DFT results

1. TiSiO4 in Cmmm, #65, lattice parameters set to GeSiO4 values: GW (G0W0 from PBE) calculated lowest direct band-gap energy E_dir 2.993 eV
2. rubidium bismuth chloride Rb3BiCl6 in Fm-3m, #225, lattice parameters set to Cs3BiCl6 values: DFT (LDA) calculated lowest direct band-gap energy E_dir 3.680 eV
3. macedonite (TiPbO3), under biaxial strain of +3% in the (110) plane: r²SCAN0 (remark: doubtful: the step to a band edge, which was taken from another method's bands, may not hold here) calculated lowest direct band-gap energy E_dir 4.954 eV
4. MgCl2 in Pnnm: GW (G0W0 from PBE) calculated lowest direct band-gap energy E_dir 7.427 eV [expt.: MgCl2 (R-3m): band gap 9.2 eV]
5. Ga5N2As3 in C2, #5, -3% biaxial strain in (100), no Poisson relaxation: DFT-PBEsol calculated lowest direct band-gap energy E_dir 0.699 eV
6. Ga3P2N in Cmc21, +1.6% uniaxial strain along [001]: HSE06@PBE calculated lowest direct band-gap energy E_dir 2.487 eV
7. InGa3N4 in Pm, +1% uniaxial strain along [010]: DFT-PBE calculated lowest direct band-gap energy E_dir 0.847 eV [expt.: InGa3N4 (alloy, P63mc): band gap 2.55 eV (film, 105 nm, 295 K, optical transmission)]
8. lead hafnium titanium oxide Pb2HfTiO6 in P4/mmm, #123, at a pressure of 10 GPa: DFT (LDA) calculated lowest direct band-gap energy E_dir 1.481 eV
9. HfZr3O8 in Amm2, +1.5% biaxial strain in the (001) plane: HSE06@PBE calculated lowest direct band-gap energy E_dir 5.966 eV
10. fluorite-type GeO2, at a pressure of 6 GPa: WC (remark: doubtful: the gap is so narrow that the bands may be crossed or inverted) calculated lowest direct band-gap energy E_dir 1.611 eV [expt.: GeO2 (rutile, P42/mnm) at ambient pressure: band gap 4.68 eV]
11. TiGe2O6 in C222, #21: WC calculated lowest direct band-gap energy E_dir 3.813 eV
12. ZrHf2S4Se2, two-dimensional crystal, +0.8% uniaxial strain along the shortest lattice vector: HSE06@PBE calculated lowest direct band-gap energy E_dir 2.100 eV
13. Pb2SSe in R-3m, #166: DFT-r2SCAN calculated lowest direct band-gap energy E_dir 0.688 eV [expt.: PbS0.5Se0.5 (alloy, Fm-3m): band gap 0.33 eV (300 K)]
14. gallium aluminum antimonide GaAlSb2 in R3m, #160, under biaxial strain of -1% in the (0001) plane: DFT-PBE calculated lowest direct band-gap energy E_dir 0.584 eV
15. Ru2GeSi in P21, #4, under biaxial strain of -1% in the (001) plane: PW91 (remark: doubtful: the gap is so narrow that the bands may be crossed or inverted) calculated lowest direct band-gap energy E_dir 0.268 eV [expt.: unstrained RuSi0.5Ge0.5 (alloy, P213): band gap 0.2 eV (electrical transport)]
16. ZrGe5N8 in R-3m, #166: PBE0 calculated lowest direct band-gap energy E_dir 3.087 eV
17. Sn3GeO8 in C2/m, #12, under biaxial strain of +1% in the (001) plane: HSE06@PBE calculated lowest direct band-gap energy E_dir 2.574 eV
18. Zr2Lu2O7 pyrochlore: PBE0 calculated lowest direct band-gap energy E_dir 4.628 eV
19. hafnium zirconium sulfide Hf2ZrS6 in P-3m1, #164: DFT (LDA) calculated lowest direct band-gap energy E_dir 1.361 eV
20. GeTiO4 in Cmmm, #65: PW91 calculated lowest direct band-gap energy E_dir 1.311 eV
21. CdMgSSe in Pmm2, #25, under biaxial strain of -3% in the (001) plane: DFT-HSE06 calculated lowest direct band-gap energy E_dir 2.662 eV
22. gallium aluminum nitride GaAlN2 in P3m1, #156, under biaxial strain of -1% in the (0001) plane: PBE+SOC calculated lowest direct band-gap energy E_dir 2.997 eV
23. RbCs3BrICl2 in P4/mmm: HSE06@PBE calculated lowest direct band-gap energy E_dir 5.170 eV
24. lead tin oxide Pb2SnO3 in P21/m, #11: DFT (LDA) calculated lowest direct band-gap energy E_dir 1.834 eV
25. Mo2Se3Te in P3m1, #156, uniaxial [0001] strain of +0.75%: HSE06@PBE calculated lowest direct band-gap energy E_dir 1.702 eV [expt.: Mo2Se3Te (alloy, P63/mmc): optical gap 1.42 eV (1 layer, photoluminescence peak)]
26. lead zinc sulfide PbZnS2 in R3m, #160: LDA (VWN) calculated lowest direct band-gap energy E_dir 1.523 eV
27. 2H-SiC in P63mc, -0.75% biaxial strain in the (0001) plane: PBE0 calculated lowest direct band-gap energy E_dir 5.866 eV [expt.: unstrained SiC (cubic, F-43m): smallest direct gap 6.0 eV (300 K)]
28. Zn3CdS2Se2 in P3m1, #156, uniaxial [1-100] strain of +2.4%: DFT-PBE calculated lowest direct band-gap energy E_dir 0.662 eV
29. cesium potassium magnesium selenide CsKMgSe2 in P-4m2, #115, at a pressure of 4.5 GPa: HSE06@PBE calculated lowest direct band-gap energy E_dir 3.042 eV
30. Cd2SSe in P-6m2: mBJ calculated lowest direct band-gap energy E_dir 1.422 eV
31. zinc-blende GaN, under biaxial strain of -0.75% in the (001) plane: DFT-PBE calculated lowest direct band-gap energy E_dir 1.563 eV [expt.: unstrained GaN (zincblende, F-43m): band gap 3.23 eV (direct, modulated photoreflectance)]
32. In4P3As in Pmm2: GW (G0W0 from PBE) calculated lowest direct band-gap energy E_dir 1.001 eV